Calculated properties

At the optB86b-vdW level, ordered W0.5Mo0.5N [Pmc2_1] shows a calculated band gap of 0.0 eV.
According to HSE, a two-dimensional crystal of VSnS2Se2 has a calculated band gap of 0.0 eV.
According to PBE0@PBE, Y2TaNbO8 [P2] (at 4 GPa) has a calculated band gap of 6.3 eV.
According to r2SCAN+SOC, the lithium osmium calcium oxide LiOsCa2O6 [Fm-3m] has a calculated band gap of 0.0 eV.
According to r²SCAN, the lanthanum scandium oxide LaScO3 [C2/m] has a calculated band gap of 3.4 eV. As measured, LaScO3 (Pnma) has a band gap of 6.0 eV (onset of optical conductivity).
According to HSE06@PBE, the lead bismuth selenide Pb2Bi2Se5 [P-3m1] (biaxially strained by +1% in the (0001) plane) has a calculated band gap of 0.8 eV.
At the GW (G0W0 from PBE) level, the scandium tantalum oxide ScTaO4 [P-4m2] (P = 4.5 GPa) shows a calculated band gap of 3.8 eV.
According to GGA-PBEsol, intermetallic RuCoSnAl [P4mm] (biaxially strained by -2% in the (001) plane) has a calculated band gap of 0.0 eV.
At the r²SCAN level, the indium copper oxide InCuO [Pma2] (P = 6 GPa) shows a calculated band gap of 0.0 eV.
At the SCC-DFTB (tight binding) level, hexagonal diamond Si [P63/mmc] (+2.4% biaxial strain in the (0001) plane) shows a calculated band gap of 0.9 eV. As measured, unstrained Si (4-layer polytype, P63/mmc) has a band gap of 1.2 eV (optical transmission).
According to DFT-LDA, Fe2ZrSi2 [I4/mmm] (-2.4% biaxial strain in the (001) plane) has a calculated band gap of 0.0 eV.
According to HSE06@PBE, Ga5AlN6 [P31m] (+4.5% biaxial strain in the (0001) plane) has a calculated band gap of 2.9 eV.
At the r²SCAN level, the silver sulfide Ag8S [Immm] (initial space group: Immm) shows a calculated band gap of 0.0 eV.
According to HSE06@PBE, MgPb4Se3Te2 [Cm] (+0.75% [100]/[010] shear strain) has a calculated band gap of 1.2 eV.
At the DFT-LDA level, barium monoferrite (BaFe2S4) [I4/m] (+1% strain applied along the [100] axis) shows a calculated band gap of 0.3 eV.
According to PW91, LuScO3 [R3m] (-1.5% uniaxial strain along [0001]) has a calculated band gap of 2.9 eV.
According to HSE06@PBE, the zinc sulfide ZnS [P3m1] has a calculated band gap of 3.3 eV. Measurements on ZnS (phase not stated) find a band gap of 3.6 eV (bulk).
According to GGA-PBEsol, rock-salt BaSe [Fm-3m] has a calculated band gap of 1.8 eV. In the lab, it shows a band gap of 3.42 eV (NaCl structure, 2 K, indirect, X-Gamma).
At the HSE06@PBE level, Al2AsSb [Cm] (Cm order with 61% unlike pairs) shows a calculated band gap of 1.6 eV.
According to GGA-PBE, the scandium aluminum oxide ScAlO3 [R32] (biaxially strained by -0.75% in the (10-10) plane) has a calculated band gap of 4.4 eV.
According to GGA-PBEsol, the aluminum nitride AlN [Fm-3m] (biaxially strained by -3% in the (001) plane) has a calculated band gap of 4.5 eV. Measurements on unstrained AlN (wurtzite, P63mc) find a band gap of 6.2 eV (300 K, direct).
According to HSE03, Ga2ScAlO6 [R-3] has a calculated band gap of 5.3 eV.
According to GGA-PBE, WGeSi [Ibam] (-1.2% uniaxial strain along [010]) has a calculated band gap of 0.0 eV.
According to HSE, sulvanite Cu3VS4 [P-43m] has a calculated band gap of 2.1 eV. In experiments on it, the band gap is 1.55 eV (powder, optical spectroscopy).
According to PBE0, RbNaH2O2 [Pm] has a calculated band gap of 4.9 eV.
According to GGA-PBE, NiCo2S4 [Fd-3m] (-1.5% uniaxial strain along [001]) has a calculated band gap of 0.0 eV. As measured, unstrained NiCo2S4 (spinel, Fd-3m) has a band gap of 0 eV (metallic, no gap).
At the GGA-PBEsol level, the yttrium fluoride YF3 [Pm-3m] shows a calculated band gap of 7.4 eV.
According to HSE, the lithium hafnium molybdenum oxide Li2HfMoO6 [R3] has a calculated band gap of 4.5 eV.
According to HSE06@PBE, monoclinic HfO2 (biaxially strained by +2.4% in the (001) plane) has a calculated band gap of 5.8 eV. When unstrained HfO2 (monoclinic, P21/c) is measured, the band gap is 5.8 eV.
At the GGA-PBEsol level, the lithium indium sulfide LiInS2 [Pmmm] (remark: doubtful: the gap is so narrow that the bands may be crossed or inverted) shows a calculated band gap of 0.1 eV. Experimentally, LiInS2 (orthorhombic, Pna21) has a band gap of 3.57 eV (direct).
According to HSE, Si2GeO6 [C2] (biaxially strained by -2% in the (001) plane) has a calculated band gap of 6.6 eV.
According to SCAN, HfMo2N3 [P-3m1] has a calculated band gap of 0.0 eV.